Calculations on Cd2Hg2Se5Zn (space group R3m) with LDA yield an atomic volume of 26.7 Å3/atom.
Calculations on CdMg2PbSe6Zn2 (space group Cm) with PBEsol yield a static dielectric constant of 11.9.
Calculations on AuMgPd2 (space group P4/mmm) with PBEsol yield a ΔH_f of -0.53 eV/atom.
Calculations on Cu3Pt2Sr (space group P6/mmm) with BEEF-vdW yield a ΔH_f of -0.37 eV/atom.
Calculations on Br6CdCsLu (space group P312) with DD-r²SCANH yield a theoretical minimum direct band gap of 6.426 eV.
Calculations on Sc2Ru3Ni (space group R-3m) with optB88-vdW yield a D(E) averaged from about 0.2 eV below to about 0.2 eV above E_F of 0.716 states/eV per atom.
With PBEsol, we obtain for Al2AsBP2 (space group I-4m2) (ε_[100] = +1%, uniaxial) an elastic strain energy of 0.802 meV atom⁻¹ and an applied uniaxial stress (σ > 0 for tension) of 1.449 GPa.
With optB88-vdW, we obtain for Mo3TaTi (space group I4mm) a D(E) averaged from about 0.2 eV below to about 0.2 eV above E_F of 0.844 states/eV per atom.
With HSE06, we obtain for Cu4KNb2S8Tl (space group Pm) (ε_biax = +1% in the (100) plane) a theoretical energy gap of 2.48 eV.
Calculations on CuMgZr4 (space group P4/mmm) with EAM (force field) yield a bulk modulus of 97 GPa.
With vdW-DF-cx, we obtain for CaCuSe3Y (space group Cmcm) (remark: doubtful: it includes the strain energy of another functional's geometry) a ΔH_f of -1.62 eV/atom.
With PBEsol+D3(BJ), we obtain for BaBr5ClPb2 (space group Cm) (remark: doubtful: it includes the strain energy of another functional's geometry) a ΔH_f of -1.57 eV/atom.
With PET-MAD-S 1.6 (machine-learned potential), we obtain for BaMgF4 (space group Cmc21) an atomic volume of 14.4 Å3/atom. When it is measured, the volume is 14.53 Å³/atom (250 K, diffraction).
Calculations on Au2Mg3Sc2Zn (space group P-4m2) with sX-LDA yield a theoretical energy gap of 0.00 eV.
With r2SCAN, we obtain for Ti2TaAl5 (space group I4/mmm) an atomic volume of 15.8 Å3/atom.
Calculations on NiAl2 (space group Cmmm) with r2SCAN yield a D_calc of 4.788 g/cm3, a mean NN distance of 2.570 Å, an a-axis length of 3.858 Å, a cell length b of 11.45 Å, a length of lattice vector c of 3.539 Å and an average Ni-site bond length (12 nearest neighbors) of 2.645 Å.
With HISS, we obtain for Ba2CaSb2Sc (space group P-4m2) a D(E) averaged from about 0.2 eV below to about 0.2 eV above E_F of 0.953 states/eV per atom, a G_Hill of 14.69 GPa, a Hill-averaged Young's modulus of 36.60 GPa, a stiffness matrix element C11 of 63.52 GPa, a stiffness matrix element C12 of 23.24 GPa and a stiffness matrix element C13 of 11.87 GPa.
Calculations on Co4GeSi (space group P4/mmm) with HSE06 (remark: doubtful; without LO-TO splitting) yield a highest optical phonon frequency at Γ of 490 cm^-1.
Calculations on AlMgPt6 (space group P4/mmm) with PBEsol yield a ΔH_f of -0.64 eV/atom.
With r2SCAN, we obtain for RaPdCl6 (space group R-3m) a theoretical energy gap of 0.94 eV.
With PBEsol, we obtain for MnFe2Al (space group Fm-3m) (remark: not the ground state) a total magnetic moment per atom of 0.51 μB/atom. Experimentally, MnFe2Al (Fm-3m) has a saturation moment per atom of 0.33 μB (spontaneous magnetisation).
Calculations on NRuW (space group Imma) with r2SCAN yield an atomic volume of 11.7 Å3/atom.
With r2SCAN, we obtain for Na2LaO6I (space group R-3) (-2% biaxial strain in the (11-20) plane) an elastic strain energy of 6.470 meV atom⁻¹ and a direction-averaged in-plane stress σ_ip (positive for tension) of -3.860 GPa.
With TPSS, we obtain for GaPt (space group P63/mmc) (lattice fixed to that of PtSn) a theoretical energy gap of 0.00 eV. As measured, unstrained GaPt (B20, P213) has a band gap of 0 eV (a metal, no gap).